Computed values

Within PBEsol, vanadium aluminium carbide MAX phase (-1% biaxial strain in the (0001) plane) is found to have a volume per atom of 11.6 Å³ per atom.

eta-AuSn$_{4}$ (Ccce) (-1.5% biaxial strain in the (001) plane) was studied in PET-OMAD-S (machine-learned potential), where its volume per atom equals 24.5 Å³ per atom. As measured, unstrained AuSn4 (Aea2) has a volume of 24.84 Å³/atom (diffraction).

Within r2SCAN, monoclinic ordered In$_{0.5}$Ga$_{0.5}$Te$_{0.5}$Se$_{0.5}$ (P2/m) (-0.8% uniaxial strain along [001]) is found to have a lattice parameter along the a axis of 7.180 Å, a cell parameter along the b axis of 4.194 Å, a c lattice constant of 10.25 Å, a density of 6.309 g/cc, an average nearest-neighbor distance of 2.888 Å and a minimum first-shell distance around Se of 2.850 Å.

Within rSCAN, hexagonal trivanadium silicide (P6$_{3}$/mmc) is found to have a net magnetic moment μ of 0.27 μB per atom.

Pb2ZrSnSe6 (Cm) was studied in PET-OMat-S (machine-learned potential), where its volume per atom equals 35.4 Å³ per atom.

Within PBE, WMoSiN (Pmm2) (+2% uniaxial strain along [010]) is found to have a density of states N(E) averaged over approximately E$_{F}$ ± 0.2 eV of 0.401 states/eV per atom, an average v$_{F}$ of 3.838 10⁵ m/s, a strain energy of 4.151 meV atom⁻¹ and a uniaxial normal stress (compression negative) of 5.309 GPa.

Within PBEsol, tetragonal Ge$_{2}$BC$_{2}$ (I4/mmm) is found to have a density of 5.018 g/cc, an average nearest-neighbor distance of 1.657 Å, a lattice parameter along the a axis of 3.497 Å, a c lattice constant of 9.743 Å and a mean distance between the germanium site and the 5 closest atoms of 2.378 Å.

trigonal NaCdFeF$_{6}$ (P321) was studied in PBE+U, where its lattice parameter along the a axis equals 9.315 Å and its c lattice constant equals 5.106 Å.

β-Ge3N4 (P63/m) was studied in PBE0@PBE, where its calculated band-gap energy equals 4.01 eV.

orthorhombic Ba$_{2}$BiNbO$_{6}$ (Amm2) (at 5 GPa) was studied in r2SCAN (remark: doubtful: the k-mesh, or the interpolation on it, may be too coarse), where its lattice parameter along the a axis equals 8.212 Å, its cell parameter along the b axis equals 6.188 Å, its c lattice constant equals 6.258 Å, its density equals 7.023 g/cc, its average nearest-neighbor distance equals 2.134 Å and its minimum first-shell distance around O equals 1.878 Å.

rhombohedral ordered In$_{0.5}$Al$_{1.5}$O$_{3}$ (R3) was studied in MACE-MPA-0 (machine-learned potential) (remark: without LO-TO splitting), where its highest optical phonon frequency at Γ equals 692 1/cm.

hexagonal tantalum(IV) carbide (P6$_{3}$mc) was studied in WC (remark: doubtful: it includes the strain energy of another functional's geometry), where its formation energy per atom equals -0.11 eV per atom. Experimentally, TaC (Fm-3m) has a formation enthalpy of -143.6 kJ/mol (298 K).

Within HSE06@PBE, cubic potassium hexabromoselenate(IV) (Fm$\bar{3}$m) is found to have a calculated band-gap energy of 2.43 eV.

Within r2SCAN, monoclinic MgNbMo$_{2}$ (P2/m) is found to have a volume per atom of 16.8 Å³ per atom.

Within WC, Mn5B2Si (I4/mcm) is found to have a density of states N(E) averaged over approximately E$_{F}$ ± 0.4 eV of 0.854 states/eV per atom, a spin polarisation in the vicinity of the Fermi level of 23.59 % and a highest spin moment of any atom of 1.675 μ_B.

MgGe2Sn3O6 (P4mm) was studied in vdW-DF-cx, where its hole conductivity effective mass (directional harmonic mean) equals 1.392 mₑ.

Within r2SCAN+rVV10, tetragonal CoNi$_{2}$Sn$_{6}$ (I4/mmm) is found to have a calculated band-gap energy of 0.00 eV.

Within HSE06@PBE, monoclinic BiSbSe$_{3}$ (Cc) is found to have a calculated band-gap energy of 1.18 eV.

Within PBEsol, orthorhombic TiTaO$_{4}$ (Cmmm) is found to have a density of states N(E) averaged over approximately E$_{F}$ ± 0.2 eV of 0.539 states/eV per atom, a spin polarisation in the vicinity of the Fermi level of 37.77 % and a highest spin moment of any atom of 0.394 μ_B.

cubic aluminum monophosphide (-1.5% uniaxial strain along [001]) was studied in PBEsol, where its lowest optical phonon frequency at Γ (imaginary shown as negative) equals 435.2 1/cm, its average ε$_{∞}$ equals 8.334, its polarization-averaged long-wavelength refractive index equals 2.887 and its optical birefringence (extraordinary minus ordinary) equals -0.019. Experimentally, unstrained AlP (F-43m) has an electronic permittivity of 7.54. Experimentally, unstrained AlP (zincblende, F-43m) has a refractive index of 3 (at 500 nm).

Within PBEsol, PbGeO4 (Pmn21) is found to have a volume per atom of 11.7 Å³ per atom.

Within PBEsol, Cd2WMoO8 (P2) (+2.4% uniaxial strain along [001]) (remark: doubtful: the k-points may have missed a band edge, or a crossing of bands) is found to have an effective mass of electrons of 1.63 mₑ.

monoclinic Hf$_{2}$Nb$_{2}$CN$_{3}$ (Pm) (+1.5% biaxial strain in the (001) plane) was studied in r2SCAN, where its calculated band-gap energy equals 0.00 eV.

Within r2SCAN, orthorhombic ordered Hf$_{0.75}$Ti$_{0.25}$C (Pmmm) (+2% biaxial strain in the (001) plane) is found to have a volume per atom of 12.3 Å³ per atom.